* β-N4Si3, pressure: 10 GPa: r2SCAN unit-cell edge length a 7.509 Å, c 2.872 Å, mass density 3.322 g/cm3, average nearest-neighbor distance 1.711 Å, shortest Si–neighbor distance in the first coordination shell 1.709 Å, d_max from Si to its first coordination shell 1.715 Å; vs measured: N4Si3 (P63/m) at ambient pressure: a = 7.604, c = 2.906 Å (295 K, diffraction), density 3.2 g/cm³ (ceramic, hot-pressed, >95% N4Si3)